Computed values

Within phonons at Γ and the response to a field (r2SCAN+rVV10), In$_{2}$Te$_{2}$Se in Cc, No. 9 (temperature: 600, bands: hse06, carriers: electrons, doping: 19) is found to have a relative permittivity ε$_{r}$ (static, AMSET input) of 12.4 and an effective POP energy of 15 meV.

K$_{3}$GdI$_{6}$ in P2$_{1}$/c, No. 14 was studied in r2SCAN+rVV10, where its mean atomic volume equals 43 Å^3/atom.

Within r2SCAN, NaNb3O8 in P21/c is found to have a mean atomic volume of 12 Å^3/atom. In experiments on NaNb3O8 (Pmmn), the volume is 14.05 Å³/atom (diffraction).

Al2Hf5N3 in R-3m was studied in the bands' velocities (r2SCAN, with PBEsol's spin-orbit correction), where its bare plasma frequency from the r2SCAN functional, after any correction for spin-orbit effects equals 3.20 eV.

MgCdSe$_{2}$ in P$\bar{4}$m2, No. 115 was studied in AMSET without the carriers' screening of phonons (r2SCAN's bands fitted to HSE06's, with spin-orbit coupling), where its μ$_{n}$ at 600 K from AMSET equals 79 cm²/Vs, its maximum n-type power factor at 600 K (AMSET) equals 3.3 μW/(cm K²), its Seebeck coefficient calculated with AMSET at 600 K and an electron concentration of 10¹⁹ cm⁻³ equals -178 μV/K, its peak n-type ZT at 600 K with an assumed lattice thermal conductivity equals 0.17, its electron drift mobility along the second-best axis at T = 600 K from AMSET equals 81 cm²/Vs and its electron POP scattering rate at 600 K (undoped crystal) equals 115.6 per ps.

Within r2SCAN, Cs$_{3}$AuSn$_{4}$ in Pmmn, No. 59 is found to have a density of 5.07 g/cm^3, an energy relative to competing phases of -44 meV/atom and a cohesive energy E$_{c}$ of 2.74 eV atom⁻¹.

tetragonal double perovskite Sr₂CdWO₆ was studied in G0W0@r2SCAN, where its theoretical difference between the direct and fundamental G0W0 band gaps without excitonic effects equals 0.00 eV.

Within r2SCAN+rVV10, from the optical spectrum, LiSr$_{3}$In in Cmcm, No. 63 is found to have a conduction-electron plasma energy of 2.39 eV.

Within HSE06, wurtzite-stannite Cu$_{2}$MnSiS$_{4}$ is found to have a theoretical energy gap of 2.9 eV.

Hf3Te2 in I4/mmm was studied in r2SCAN, where its ρ(300 K) equals 61 μΩ·cm.

Th$_{2}$SeI$_{2}$ in R$\bar{3}$m, No. 166 was studied in PBEsol, harmonic, where its softest optical mode frequency at q = 0 in GGA-PBEsol (negative if unstable) equals 61 1/cm, its highest zone-centre vibrational frequency in PBEsol neglecting LO–TO splitting equals 232 1/cm, its PBEsol frequency of the softest cell-doubling mode (negative values denote imaginary modes) equals 8 1/cm, its largest imaginary phonon frequency from PBEsol (shown as negative, 0 if none) equals 0 1/cm, its maximum lattice vibrational frequency at the PBEsol level equals 232 1/cm and its average phonon wavenumber in GGA-PBEsol equals 109 1/cm.

BaHfN2 in P4/nmm was studied in a model fitted to full electron-phonon transport (PBEsol, on bands fitted to HSE06's), where its peak directionally averaged thermoelectric power factor for electrons, predicted by a model fit to full matrix elements equals 6.4 μW/(cm K²).

Within r2SCAN, LaCoGe in P4/nmm, No. 129 is found to have a largest atomic magnetic moment of 1.48 μ_B, a μ$_{0M}$ of 0.00 T and an abs((N_↑ − N_↓)/(N_↑ + N_↓)) at E$_{F}$ of 0.00 %.

CrSI in Pmmn, No. 59 was studied in r2SCAN+rVV10, where its ΔE$_{f}$ equals -0.9 eV atom⁻¹.

Zr$_{2}$Be$_{2}$Tl in P4/mbm, No. 127 was studied in r2SCAN, where its K$_{0}$ equals 116 GPa.

Within isotropic Eliashberg theory in r2SCAN, ScNiSi in Pnma, No. 62 is found to have a T$_{c}$ from the isotropic Eliashberg equations using r2SCAN with any SOC correction applied of 0.1 K.